DFT results

Q: What does N12 give for ordered Ca3Mg0.5Cd1.5In0.5Ga0.5 (space group I4mm, No. 107)?
A: The formation energy is -0.26 eV/atom.

Task: estimate the HSE06 hybrid DFT result for CuAlSnS4 (space group I-4, No. 82).
Answer: formation energy -0.73 eV/atom

Task: estimate the GGA-PBEsol result for ordered In0.5Ga0.5Te (space group I4/mcm, No. 140).
Answer: formation energy -0.27 eV/atom

Q: What does r2SCAN meta-GGA give for RhPSe (space group P213)?
A: The formation energy is -0.74 eV/atom.

Task: estimate the r2SCAN+D3(BJ) result for Li2YScI8 (space group C2/m, No. 12).
Answer: formation energy -1.73 eV/atom

Q: What does PET-OMat-S (machine-learned potential) give for KBeSb (space group P63/mmc, No. 194)?
A: The formation energy is -0.23 eV/atom.

Q: What does GGA-PBEsol give for ordered YAs0.75Sb0.25 (space group Cmmm, No. 65)?
A: The formation energy is -1.47 eV/atom.

Q: What does r2SCAN meta-GGA give for AuBe5-type ZrNi5 (space group F-43m, No. 216)?
A: The formation energy is -0.30 eV/atom.
In experiments on ZrNi5 (F-43m), the formation enthalpy is -209.9 kJ/mol (powder, calorimetry).

Q: What does PET-OMat-S (machine-learned potential) give for LuNi4Ga (space group F-43m, No. 216)?
A: The formation energy is -0.44 eV/atom.

Q: What does DFT-LDA give for CdI2Cl (space group C2)?
A: The formation energy is -0.81 eV/atom.

Q: What does SOGGA give for Sc2SnSe2S2 (space group Cm, No. 8)?
A: The formation energy is -1.37 eV/atom.

Q: What does r2SCAN meta-GGA give for CsKPdGe2 (space group P-6m2, No. 187)?
A: The formation energy is -0.13 eV/atom.

Q: What does SevenNet-0 (machine-learned potential) give for ordered Sr0.75Ca0.25F2 (space group I4/mmm, No. 139)?
A: The formation energy is -3.91 eV/atom.

Q: What does GGA-PBEsol give for chalcopyrite zinc germanium nitride?
A: The formation energy is -0.33 eV/atom.

Q: What does r2SCAN meta-GGA give for WC-type HfS (space group P-6m2)?
A: The formation energy is -1.71 eV/atom.

Q: What does GGA-PBEsol give for IrBiS (space group P213, No. 198)?
A: The formation energy is -0.31 eV/atom.